Computed values

When BiNiSe in P213 is calculated with hybrid DFT (HSE06) (remark: doubtful: it includes the strain energy of another functional's geometry), the formation energy per atom is -0.28 eV per atom.

We ran PBEsol+DMFT on the (1 1 0) surface of CrRb3H6 in Fm-3m (12.3-Å-thick slab) and found that its maximum dynamically screened moment of a d shell in the paramagnetic state is 3.320 Bohr magnetons and its largest instantaneous d-shell magnetic moment is 3.495 Bohr magnetons.

We ran DFT (PBEsol) on Li substituting for Ti (site 1 of 2) in BaTiO3 in C2221 (1 in 6) and found that its unit-cell edge length a is 5.711 Å, its unit-cell edge length b is 9.881 Å, its length of lattice vector c is 14.08 Å, its avg. dopant–NN distance (6 neighbors) is 2.100 Å and its ΔV_atom/V_atom is 1.667 %.

We ran PET-OMAD-S (machine-learned potential) on BiIn in I4/m and found that its V/N is 29.3 Å3/atom. Measurements on BiIn (P4/nmm) find a volume of 29.88 Å³/atom (diffraction).

When orthorhombic SnCaO3 is calculated with hybrid DFT (HSE06), the computed E_g^dir is 4.324 eV.

We ran DFT (PBEsol) on a (100)-oriented film of ZnAu2Ca2 (roughly 11 angstroms thick, using the ordered phase's crystallographic axes, outermost calcium atoms replaced by strontium) and found that its mean nearest-neighbour distance is 2.802 Å, its out-of-plane distance between the outermost atoms is 10.34 Å and its substituent–host nearest-neighbor distance in the film is 3.074 Å.

We ran DFT (PBEsol) on the (11-20) surface of GaCuNb4C2 in P-6m2 (7.8-Å-thick slab) and found that its work function φ is 3.73 eV.

When InPd2Zr3 in P4/mmm is calculated with MACE-MPA-0 (machine-learned potential), the V/N is 19.7 Å3/atom.

We ran PET-OMAD-S (machine-learned potential) on the (0 0 1) surface of face-centered cubic Al (6.0-Å-thick slab) and found that its surface energy is 1.09 J/m2. In experiments on Al (Fm-3m), the mean surface energy is 0.98 J/m².

We ran hybrid DFT (HSE06) on the (11-20) surface of SnHgSe in P3m1 (8.3-Å-thick slab) and found that its mean nearest-neighbour distance is 2.804 Å, its extent of the slab's atomic coordinates along the surface normal is 9.297 Å and its min. internuclear distance is 2.642 Å.

We ran r2SCAN+SOC on the (11-20) surface of ordered AlAs0.4Sb0.6 in R3m (6.3-Å-thick slab) (remark: doubtful: it includes the strain energy of another functional's geometry) and found that its surface energy is 0.70 J/m2.

When the (001) surface of LaScO3 in P21/m (6.4 Å film) is calculated with HISS+SOC, the computed band-gap energy is 5.24 eV. Experiment gives bulk LaScO3 (Pnma) a band gap of 6.0 eV (onset of optical conductivity).